Computed values

Pd6Tl2H [P4/mmm] by r2SCAN → formation energy -0.25 eV per atom
K36CrAg17Sb18 [P-1] by r2SCAN → formation energy -0.49 eV per atom
titanium telluride Ti4Te5 [C2/m] by r²SCAN+rVV10 → formation energy -0.85 eV per atom
CuAuGe [F-43m] by r2SCAN → formation energy 0.14 eV per atom
yttrium silicide YSi5 [P-3m1] by r2SCAN → formation energy -0.25 eV per atom
Sr-Ca-Ag-Bi compound SrCaAg2Bi2 [P21/m] by r²SCAN+rVV10 → formation energy -0.67 eV per atom
CuAl3O6 [Pna21] by r2SCAN → formation energy -2.58 eV per atom
calcium selenate [P-43m] by r2SCAN → formation energy -1.65 eV per atom; vs lab value: CaSeO4 (phase not stated): formation enthalpy -1112.1 kJ/mol (powder, 298 K, solution calorimetry)
strontium iridium oxide Sr3IrO5 [C2/c] by HSE06 → formation energy -2.17 eV per atom
zinc manganese oxide Zn2MnO4 [Imma] by r²SCAN+U+rVV10 → formation energy -1.78 eV per atom
technetium nickel boride TcNi2B2 [Imm2] by r2SCAN → formation energy -0.22 eV per atom
Bi2CoSnO6 [R-3m] by r²SCAN+U+rVV10 → formation energy -1.39 eV per atom
magnesium hafnium vanadium oxide Mg2HfV2O6 [Pnma] by r²SCAN+U → formation energy -2.87 eV per atom
Ta2N [P-3m1] by r2SCAN → formation energy -0.91 eV per atom; vs lab value: Ta2N (hexagonal L'3, P63/mmc): formation enthalpy -64.7 kcal/mol (298 K)
zinc gallium molybdenum oxide Zn2GaMoO5 [P3m1] by r²SCAN+U → formation energy -1.90 eV per atom
tungsten aluminum silicide W2Al4Si [C2/m] by r2SCAN → formation energy -0.17 eV per atom
AuPCl [C2/m], spin-unpolarized by r²SCAN+rVV10 → formation energy -0.35 eV per atom
gallium oxide [Ia-3] by r²SCAN+U → formation energy -2.14 eV per atom; vs lab value: Ga2O3 (C2/m): formation enthalpy -1089 kJ/mol (298 K, Kubaschewski thermochemical tables)
potassium iron selenide KFeSe2 [Cmc21] by r2SCAN → formation energy -0.80 eV per atom
titanium niobium oxide TiNb2O4 [Pm] by r²SCAN+U → formation energy -2.67 eV per atom
GeV2O7 [Cmmm] by r²SCAN+rVV10 → formation energy -2.08 eV per atom
RbU2O6 [P4mm] by r²SCAN+U → formation energy -3.14 eV per atom
barium iron oxide BaFe4O7 [C2/c] by r²SCAN+U → formation energy -1.94 eV per atom
cobalt tantalum sulfide CoTa2S6 [P-1] by r²SCAN+rVV10 → formation energy -0.92 eV per atom